[GGA-PBEsol] Pd2Ni2SiGe3 (space group Pm, monoclinic): atomic volume = 14.2 Å3/atom
[PET-OMat-S (machine-learned potential)] FeTeSe (space group Pmn21) (remark: without LO-TO splitting): highest Γ-point phonon frequency = 275 1/cm
[GGA-PBE] TiTa2Si6 (space group C222), -3% uniaxial strain along [010], other dimensions held: computed Eg = 0.00 eV
[GGA-PBEsol] ZrSi (space group Fm-3m): elastic tensor component C44 = 21.54 GPa
[r²SCAN+D3(BJ)] TaSSe (space group R3m, rhombohedral): average DOS within approximately ±0.2 eV of the Fermi level = 0.757 states/eV per atom, Fermi-surface average of vF = 2.660 10⁵ m/s
[GGA-PBE] Cu2SnPAs (space group P4mm, tetragonal): ΔHf = 0.08 eV atom⁻¹
[GGA-PBEsol] Li2Pt5Zn5 (space group Cmm2, orthorhombic), -1% biaxial strain in the (001) plane: maximum first-shell bond length around platinum = 3.127 Å, out-of-plane strain normal to (001) = 0.734 %
[GGA-PBE] Pb2SSe, isolated sheet (remark: doubtful): E_vac − E_CBM = 2.97 eV
[r2SCAN meta-GGA] AgEuHfWO6 (space group F-43m, cubic): magnetic moment = 0.68 μB/atom
[PBE+D3(BJ)] InAlNSb (space group P3m1): minimum optical phonon frequency ω_min at the Γ point (imaginary modes negative) = 60.33 1/cm
[GGA-PBEsol] CoZnO2 (space group P3m1, trigonal) (remark: not the ground state): Fermi-surface average of vF = 1.033 10⁵ m/s, max. atomic spin moment ms = 2.462 μ_B
[GGA-PBEsol] B4NP3 (space group Pmm2): computed minimum direct energy gap = 0.502 eV
[rev-vdW-DF2] Sn7ZnS8 (space group Cm, monoclinic): mass density = 4.915 g/cc, mean NN distance = 2.561 Å, length of lattice vector a = 5.842 Å, unit-cell edge length b = 5.716 Å, unit-cell edge length c = 23.38 Å, ∠(a, c) of the conventional cell = 93.86 deg
[HSE06@PBE] cadmium chloride (space group Pbcn, orthorhombic): computed minimum direct energy gap = 3.829 eV [measured: CdCl2 (R-3m): band gap 6.4 eV (single crystal, near-normal-incidence reflectance)]
[vdW-DF2] NbSeTe (space group P-6m2, hexagonal): minimum optical phonon frequency ω_min at the Γ point (imaginary modes negative) = 23.82 1/cm
[RPBE] Mn2Fe2PtNi5 (space group P4mm, tetragonal), +1% uniaxial strain along [001]: average DOS within approximately ±0.2 eV of the Fermi level = 0.973 states/eV per atom, DOS spin polarization near EF = -46.51 %, max. atomic spin moment ms = 3.467 μ_B